## HfSn$_2$SSe$_5$, ultrathin sheet, -0.5% uniaxial strain along a shortest lattice vector
PBE results
remark: doubtful
electron affinity: 5.65 eV

## tetragonal ordered In$_{0.5}$Ga$_{0.5}$N (P$\bar{4}$m2)
PBE+D4 results
calculated smallest direct gap: 0.303 eV
measured: In0.5Ga0.5N (alloy, wurtzite, P63mc): band gap 1.75 eV (film, 295 K, optical absorption)

## trigonal Ba$_3$Os$_2$MnO$_9$ (P3m1)
r2SCAN results
magnetic moment: 0.35 μB per atom

## Cd3SSeTe (#156)
r2SCAN results
formation energy: -0.67 eV per atom

## rhombohedral ZrWMoC$_2$ (R3m)
PET-OMat-S (machine-learned potential) results
formation energy: -0.24 eV per atom

## HfZr2TiO8 (Cm), at 12 GPa
GLLB-SC results
calculated band gap: 5.31 eV

## hexagonal YNi$_4$B (P6/mmm), +1.5% uniaxial strain along [11-20]
PET-OMAD-S (machine-learned potential) results
energy relative to the unstrained cell: 1.734 meV/atom
uniaxial stress, positive in tension: 3.042 GPa

## cubic Na$_2$WS$_4$ (Fd$\bar{3}$m)
HSE06@PBE results
calculated band gap: 2.77 eV

## monoclinic YGaAlN$_3$ (Cm)
PET-OMAD-S (machine-learned potential) results
bulk modulus: 161 GPa

## anti-CdCl2-type cesium monoxide, -3.6% biaxial strain in the (0001) plane
PBE results
calculated band gap: 0.61 eV
measured: Cs2O (R-3m): band gap 2.1 eV (n-type, approximate)

## tetragonal trilithium phosphate (Li$_3$PO$_4$) (I4/mmm)
PBEsol results
remark: without LO-TO splitting
highest zone-center phonon: 976 cm⁻¹
measured: Li3PO4 (Pnma): highest zone-centre phonon 1153 cm⁻¹ (powder, infrared absorption)

## hexagonal TaWSe$_4$ (P$\bar{6}$m2), +0.5% biaxial strain in the (0001) plane
PBE+D3(BJ) results
density of states within about 0.2 eV of the Fermi level: 0.417 states/eV per atom
energy relative to the unstrained cell: 0.586 meV/atom
mean in-plane stress, positive in tension: 1.077 GPa

## MAX-phase Ti$_2$AlN
PBE results
elastic constant C33: 289.7 GPa
elastic constant C44: 127.8 GPa

## Zn2SeTe (R-3m)
PW91 results
density of states within about 0.2 eV of the Fermi level: 0.327 states/eV per atom
mean Fermi velocity: 5.868 10⁵ m/s

## monoclinic Zn$_4$SSe$_2$Te (Pm)
HSE06@PBE results
calculated band gap: 1.51 eV

## monoclinic ordered Sn$_{0.375}$Si$_{0.625}$ (Cm), at 8 GPa
LDA results
density of states within about 0.2 eV of the Fermi level: 0.137 states/eV per atom

## trigonal ordered Ga$_{0.75}$Al$_{0.25}$N (P3m1)
r²SCAN+rVV10 results
electron effective mass: 0.22 electron masses

## tetragonal Mn$_2$FeZnC (P4/mmm)
MACE-MPA-0 (machine-learned potential) results
elastic constant C44: 79.53 GPa
Poisson's ratio (Hill average): 0.265
longitudinal speed of sound in a polycrystal: 6.273 km/s
transverse speed of sound in a polycrystal: 3.548 km/s
elastic Debye temperature: 520.6 K

## TiTa2NbAl12 (Pmmm)
PBE results
lattice constant a: 3.850 Å
lattice constant b: 7.703 Å
lattice constant c: 8.609 Å
density: 5.375 g/cm³
mean distance to the nearest neighbour: 2.720 Å
shortest distance from Ti to its first shell of neighbours: 2.707 Å

## trigonal Rb$_4$GaVF$_{12}$ (P$\bar{3}$m1), +3% uniaxial strain along [0001]
r²SCAN+D3(BJ) results
energy relative to the unstrained cell: 0.855 meV/atom
uniaxial stress, positive in tension: 0.530 GPa

## monoclinic CrMnAl$_{24}$ (C2/m)
PBE results
largest spin moment on one atom: 0.000 μB

## rhombohedral RhCo (R$\bar{3}$m)
PBEsol results
density of states within about 0.2 eV of the Fermi level: 1.550 states/eV per atom
mean Fermi velocity: 3.546 10⁵ m/s
spin polarisation near the Fermi level: -16.13 %
largest spin moment on one atom: 1.727 μB

## Sr2In2AlPb (P3m1)
PW91 results
density of states within about 0.2 eV of the Fermi level: 0.551 states/eV per atom

## fcc platinum, at 8 GPa
PBEsol results
volume: 14.6 Å³ per atom
measured: Pt (Fm-3m) at ambient pressure: volume 15.09 Å³/atom (diffraction)